Computed values

At the DFT (r2SCAN) level, NaPd4Sn4 in I4/m shows an atomic volume of 23.1 Å³ per atom.
According to DFT (r2SCAN), Sc6ZrN7 in #148 has an atomic volume of 11.4 Å³ per atom.
According to r2SCAN+rVV10, Cs2BaCdBiAs in #26 has an atomic volume of 37.4 Å³ per atom.
According to rev-vdW-DF2, Ca7Bi3O2 in #65 has an atomic volume of 24.5 Å³ per atom.
According to DFT (r2SCAN), pyrochlore La2Ir2O7 has an atomic volume of 13.1 Å³ per atom.
At the r2SCAN+U level, CoGaO3 in #12 (no spin) shows an atomic volume of 9.8 Å³ per atom.
At the DFT (r2SCAN) level, neodymium nitride in #225 shows an atomic volume of 17.1 Å³ per atom. As measured, it has a volume of 17.18 Å³/atom (diffraction).
According to DFT (r2SCAN), potassium dithioferrate in #12 has an atomic volume of 25.7 Å³ per atom. In experiments on KFeS2 (C2/c), the volume is 24.80 Å³/atom (diffraction).
According to DFT (r2SCAN), Na2LiAu2Sn2 in #115 has an atomic volume of 21.2 Å³ per atom.
According to DFT (r2SCAN), LuYN2 in #166 has an atomic volume of 14.0 Å³ per atom.
At the DFT (r2SCAN) level, CuZn2AlTe4 in I-4 shows an atomic volume of 27.9 Å³ per atom.
At the DFT (r2SCAN) level, HgGaF5 in #15 shows an atomic volume of 13.9 Å³ per atom.
At the r2SCANh level, Bi2O3 in R-3c shows an atomic volume of 16.1 Å³ per atom. When Bi2O3 (P-421c) is measured, the volume is 16.88 Å³/atom (diffraction).
At the DFT (r2SCAN) level, Cu4SiS5 in #82 shows an atomic volume of 17.4 Å³ per atom.
At the r2SCAN+U level, Rb2NpO4 in #139 shows an atomic volume of 18.6 Å³ per atom.
At the r2SCAN+rVV10 level, SiP in P-62c shows an atomic volume of 21.3 Å³ per atom. Experiment gives SiP (Cmc21) a volume of 20.64 Å³/atom (293 K, diffraction).